- ordered Sc₀.₇₅Al₀.₂₅N (I4/mmm, No. 139): PET-OMat-S+D3(BJ) (machine-learned potential) atomic volume 10.6 Å³/atom
- ZrTa₂Ga₄ (I4/mmm, No. 139): DFT-PBEsol atomic volume 16.7 Å³/atom
- CsI3 (R-3m): DFT-PBEsol atomic volume 45.2 Å³/atom [lab value: CsI3 (Pnma): volume = 47.45 Å³/atom (diffraction)]
- Ba₂CuSi (R3m, No. 160): DFT (LDA) atomic volume 31.9 Å³/atom
- LiAgPb₂I₆ (R3, No. 146), at 8 GPa: DFT (LDA) atomic volume 28.3 Å³/atom
- V₅Ni (P2/m, No. 10): HISS atomic volume 12.5 Å³/atom
- InB₃P₂As₂ (P3m1, No. 156): DFT-PBEsol atomic volume 15.5 Å³/atom
- La2Pd2PBiO2 (P4mm): DFT-r2SCAN atomic volume 19.8 Å³/atom
- chalcopyrite BeSiN2 (I-42d), -0.75% biaxial strain in the (100) plane: PET-OMat-S (machine-learned potential) atomic volume 8.4 Å³/atom [lab value: unstrained BeSiN2 (Pna21): volume = 8.36 Å³/atom (diffraction)]
- 3R-WS₂ (R3m, No. 160), +1.2% biaxial strain in the (0001) plane: r2SCAN+D3(BJ) atomic volume 18.3 Å³/atom [lab value: unstrained WS2 (R3m): volume = 17.74 Å³/atom (diffraction)]
- HfMnRuRh (F-43m): PET-OMat-S (machine-learned potential) atomic volume 15.5 Å³/atom
- Mg₄PdAl (I422, No. 97): PET-OMat-S (machine-learned potential) atomic volume 19.9 Å³/atom
- CsPb₂F₅ (I4/mmm, No. 139), -0.8% uniaxial strain along [100]: DFT-PBEsol atomic volume 19.3 Å³/atom
- AuGaSe2 (P42/m): WC atomic volume 29.1 Å³/atom
- RuCu8 (I4/mmm), at 3 GPa: DFT-HSE06 atomic volume 11.9 Å³/atom
- Na₂LiInBr₂Cl₄ (P1, No. 1): r2SCAN+D3(BJ)-ATM atomic volume 25.7 Å³/atom